Simulation summary

Calculations on PuTa2Ru3 (space group P4/mmm) with r2SCAN yield an enthalpy of formation of -0.40 eV/atom.

Calculations on ordered MgTe0.25Se0.75 (space group Pmn21) with HSEsol yield an enthalpy of formation of -1.31 eV/atom.

With r2SCAN, we obtain for RhPd7 (space group Fm-3m) an enthalpy of formation of 0.04 eV/atom.

With r2SCAN, we obtain for Ca2GeO4 (space group Fd-3m) an enthalpy of formation of -2.65 eV/atom.

Calculations on CuZn2AlS4 (space group I-42m) with r²SCAN+rVV10 yield an enthalpy of formation of -0.98 eV/atom.

With HSE06, we obtain for roquesite (CuInS2) an enthalpy of formation of -0.64 eV/atom. When it is measured, the formation enthalpy is -222 kJ/mol (give or take 0.034, from 902 to 1,110 K, by Knudsen-cell mass spectrometry).

Calculations on Mg14HgCdO16 (space group P4/mmm) with HSE06 yield an enthalpy of formation of -2.44 eV/atom.

Calculations on Ti2V2C3 (space group R-3m) with r2SCAN yield an enthalpy of formation of -0.80 eV/atom.